DFT results

We ran MACE-MPA-0 (machine-learned potential) on monoclinic InGa2Al3N6 (Cm, No. 8) (under 16 GPa) and found that its volume is 10.9 Å³/atom.
We ran MACE-MPA-0 (machine-learned potential) on rhombohedral ScInGa2O6 (R3, No. 146) (ordering with R3 symmetry, 50% of pairs unlike) and found that its bulk modulus is 177 GPa.
When trigonal FeCo5 (P-3m1, No. 164) is calculated with r2SCAN, the net moment is 2.01 μB/atom.
We ran PBE on orthorhombic SnTiO3 (Amm2, No. 38) and found that its volume is 13.3 Å³/atom.
We ran PET-MAD-S 1.6 (machine-learned potential) on trigonal TaWAl2N4 (P3m1, No. 156) and found that its energy of formation is -0.95 eV/atom.
When PbTiO3 (macedonite, P4mm) is measured, the formation enthalpy is -2.4847 eV/atom (298.15 K). We ran vdW-DF-C09 on cubic PbTiO3 (Pm-3m) (started as Pmmm) and found that its energy of formation is -2.60 eV/atom.
We ran PBE on cubic NbCoPb (F-43m, No. 216) (biaxial ε∥ = +3%, (110) plane) and found that its energy relative to the unstrained cell is 19.43 meV/atom and its mean in-plane stress, positive in tension is 5.230 GPa.
When B2 W0.5Mo0.5 is calculated with PBEsol, the density of states within about 0.4 eV of the Fermi level is 0.547 states/eV per atom and the energy relative to the Cmmm order is -8.025 meV/atom.
When orthorhombic ordered Sn0.75Ge0.25Se (Imma, No. 74) is calculated with MACE-MPA-0 (machine-learned potential), the highest zone-centre vibration of the computed cell is 183.9 cm⁻¹.
When a nanosheet of Ti2N2FBr (biaxial in-plane strain ε = +0.5%) is calculated with PBEsol (remark: doubtful), the ionization energy is 6.52 eV.
When orthorhombic ordered Ti0.5Hf0.5Si0.5Ge0.5 (Pmmm, No. 47) (in the TiNbSiGe lattice) is calculated with PBE, the computed band gap is 0.00 eV.
When a nanosheet of CdTeMoO6 (uniaxially strained in-plane by -1.5%, normal to a shortest lattice vector) is calculated with r2SCAN, the ionization energy is 8.33 eV.
We ran PBE on rhombohedral InB3P4 (R3m, No. 160) and found that its density is 3.700 g/cm³, its mean distance to the nearest neighbour is 2.038 Å, its lattice constant a is 3.168 Å, its lattice constant c is 41.99 Å and its mean distance from the B site to its 4 nearest neighbours is 1.951 Å.
When trigonal Co2Ni2CuPd (P3m1, No. 156) ([0001] axis strained uniaxially by +1%) is calculated with PBE, the lattice constant a is 2.572 Å, the lattice constant c is 25.22 Å, the density is 9.317 g/cm³, the mean distance to the nearest neighbour is 2.497 Å, the shortest distance from Cu to its first shell of neighbours is 2.568 Å and the longest distance from Cu to its first shell of neighbours is 2.580 Å.
When unstrained LaAlO3 (Pm-3m) is measured, the volume is 11.11 Å³/atom (diffraction). When cubic lanthanum aluminum oxide (Pm-3m, No. 221) (biaxial ε∥ = -3%, (110) plane) is calculated with PET-OMat-S (machine-learned potential), the volume is 10.6 Å³/atom.
When monoclinic TaW5Mo2 (Pm, No. 6) (biaxial ε∥ = +1%, (010) plane) is calculated with MACE-MPA-0 (machine-learned potential), the volume is 16.4 Å³/atom.
When cubic LiOsGe2O6 (Fm-3m, No. 225) (in the LiOsPb2O6 lattice) is calculated with r2SCAN, the density of states within about 0.2 eV of the Fermi level is 0.310 states/eV per atom.
We ran MACE-MPA-0 (machine-learned potential) on trigonal YSc2N3 (P-3m1, No. 164) and found that its shear modulus (Hill average) is 145.7 GPa, its Young's modulus (Hill average) is 346.8 GPa, its elastic constant C11 is 379.6 GPa, its elastic constant C12 is 90.79 GPa, its elastic constant C13 is 86.87 GPa and its elastic constant C33 is 392.3 GPa.
When unstrained Ba2CaB2O6 (C2/m) is measured, the volume is 13.76 Å³/atom (diffraction). We ran PET-OMAD-S (machine-learned potential) on monoclinic Ba2CaB2O6 (C2/m, No. 12) (biaxial ε∥ = -1%, (001) plane) and found that its volume is 13.5 Å³/atom.
When tetragonal ordered Sc0.8In0.2N (I4/mmm, No. 139) (biaxial ε∥ = +1.5%, (001) plane) is calculated with PBE, the volume is 12.1 Å³/atom.
When monoclinic TaAs2 (tantalum diarsenide) (C2/m, No. 12) ((010) in-plane biaxial strain of +1.6%, no out-of-plane cell relaxation) is calculated with PBEsol, the lowest optical phonon at the zone centre (negative if imaginary) is 121.1 cm⁻¹.
When tetragonal Ba4PbHf5O15 (P4/mmm, No. 123) is calculated with r2SCAN, the energy of formation is -3.57 eV/atom.
We ran rigid-ion Morse (force field) on trigonal MgCoO2 (P3m1, No. 156) and found that its volume is 12.0 Å³/atom.
When unstrained ThGa2 (P6/mmm) is measured, a = 4.249, c = 4.253 Å (diffraction). When hexagonal ThGa2 (P6/mmm, No. 191) (biaxial ε∥ = +0.75%, (0001) plane) is calculated with PBEsol, the lattice constant a is 4.252 Å, the lattice constant c is 4.159 Å, the density is 9.474 g/cm³, the mean distance to the nearest neighbour is 2.709 Å, the shortest distance from Ga to its first shell of neighbours is 2.455 Å and the longest distance from Ga to its first shell of neighbours is 2.455 Å.